DFT results

TaNO(001) slab (C2/m), 6.4 Å film by DFT (PBE) → ionization energy 5.87 eV
cadmoselite (cadmium selenide), (10-10) face, 11.4 Å film by HSE06@PBE → ionization energy 6.27 eV; vs experiment: CdSe (P63mc): ionisation energy = 6.62 eV (photoemission)
karrooite (MgTi2O5) (Cmcm), (001) surface, 15.2 Å film by AM05 → ionization energy 6.06 eV
rock-salt magnesium sulfide(001) slab, 15.5 Å film by DFT (r2SCAN) → ionization energy 5.72 eV
hafnium titanate(001) slab (P2/c), 10.2 Å film by DFT (PBE) → ionization energy 6.77 eV
wurtzite cadmium sulphide(10-10) slab (P6₃mc), 18.2 Å film by SCAN → ionization energy 6.24 eV; vs experiment: CdS (P63mc): ionisation energy = 7.21 eV
β-tin nitride(0001) slab, 5.2 Å film by RPBE → ionization energy 5.26 eV; vs experiment: Sn3N4 (Fd-3m): ionisation energy = 5.9 eV (film)
4H-SnS2 (P63mc), sheet, 1 layer by PBE+D3 → ionization energy 6.79 eV; vs experiment: SnS2 (P-3m1): ionisation energy = 6.54 eV